Calculated properties

| Formula | Space group | Case | Method | Remark | Result | lab value |
|---|---|---|---|---|---|---|
| Ta4MoW5 | P4/mmm | - | r2SCAN+SOC | - | density of states within about 0.2 eV of the Fermi level 0.531 states/eV per atom | - |
| Ga2AlBP4 | Amm2 | - | r2SCAN+D4 | without LO-TO splitting | highest zone-center phonon 616 cm⁻¹ | - |
| Hg2SiGeTe2 | Pm | - | r2SCAN+rVV10 | - | theoretical band gap 0.00 eV | - |
| moganite (SiO2) | - | +1.5% (010) biaxial strain, out-of-plane dimension fixed | r2SCAN meta-GGA | - | static dielectric constant 4.3 | unstrained SiO2 (amorphous): static permittivity 3.78 (298 K) |
| PdCd | Pmma | - | DFT (PBEsol) | - | density 11.00 g/cm³; mean distance to the nearest neighbour 2.777 Å; lattice constant a 4.676 Å; lattice constant b 3.013 Å; lattice constant c 4.690 Å; mean distance from the Cd site to its 12 nearest neighbours 2.894 Å | - |
| Ni2AgAl3 | P2/m | - | HSE06 hybrid DFT | - | theoretical band gap 0.00 eV | - |
| La2TaNb3Rh4 | C222 | - | DFT (PBEsol) | - | volume 20.5 Å³ per atom | - |
| Ca2SbI | R-3m | - | DFT (PBEsol) | without LO-TO splitting | highest zone-center phonon 205 cm⁻¹ | - |
| L12 Cu3Pt | - | - | rMS-RPBEl | - | density of states within about 0.2 eV of the Fermi level 0.521 states/eV per atom; mean Fermi velocity 4.749 10⁵ m/s | - |
| LuMoO4Cl | P-1 | - | r2SCAN meta-GGA | - | volume 16.7 Å³ per atom | - |
| Mo2Pd5Ir | Amm2 | +1.12% shear strain between [100] and [001] | LDA (VWN) | - | density of states within about 0.2 eV of the Fermi level 0.801 states/eV per atom | - |
| wurtzite GaAs | P63mc | +6.75% shear, axes [0001] and [11-20] | HISS | without LO-TO splitting | highest zone-center phonon 280 cm⁻¹ | GaAs (P63mc): highest zone-centre phonon 267 cm⁻¹ (nanostructure, Raman scattering at room temperature) |
| Ba2NiPdO6 | P3m1 | - | PET-OMAD-S (machine-learned potential) | doubtful | highest zone-centre vibration of the computed cell 608.4 cm⁻¹ | - |
| MoVSe4 | P-6m2 | on the lattice of MoVS4 | rVV10 | without LO-TO splitting | highest zone-center phonon 358 cm⁻¹ | - |
| SrZrPd2 | P4/mmm | - | r2SCAN meta-GGA | doubtful: it includes the strain energy of another functional's geometry | formation energy -0.62 eV per atom | - |
| HfCuSn | P63mc | [1-100] axis strained uniaxially by -1% | r2SCAN meta-GGA | - | lowest optical phonon at the zone centre (negative if imaginary) 93.65 cm⁻¹ | - |
| Te4O4Se3S | Cm | - | r2SCAN meta-GGA | doubtful: it includes the strain energy of another functional's geometry | energy of mixing from TeOSe and TeOS in the P21/m structure 1.015 meV/atom | - |
| Ti2WGe2Si4 | C222 | - | PET-MAD-S 1.6 (machine-learned potential) | - | lowest optical phonon at the zone centre (negative if imaginary) 149.4 cm⁻¹ | - |
| ZnAlSbS | R3m | - | DFT-LDA | doubtful: it includes the strain energy of another functional's geometry | formation energy -0.44 eV per atom | - |
| TiRhAs | F-43m | - | RPA@r2SCAN | - | formation energy -0.92 eV per atom | - |
| LiTlRuH6 | P312 | - | r2SCAN meta-GGA | - | formation energy -0.01 eV per atom | - |
| In2AlGaPAs3 | Cm | - | SevenNet-0+D3(BJ) (machine-learned potential) | - | formation energy -0.28 eV per atom | - |
| YCo2Sn | Fm-3m | - | HSE06 hybrid DFT | doubtful | elastic constant C44 56.52 GPa; Poisson's ratio (Hill average) 0.269; longitudinal speed of sound in a polycrystal 4.595 km/s; transverse speed of sound in a polycrystal 2.584 km/s; elastic Debye temperature 325.0 K | - |
| Pd3Cu2Ge | Cmmm | [010] axis strained uniaxially by -3% | DFT (PBEsol) | - | lowest optical phonon at the zone centre (negative if imaginary) 95.05 cm⁻¹ | - |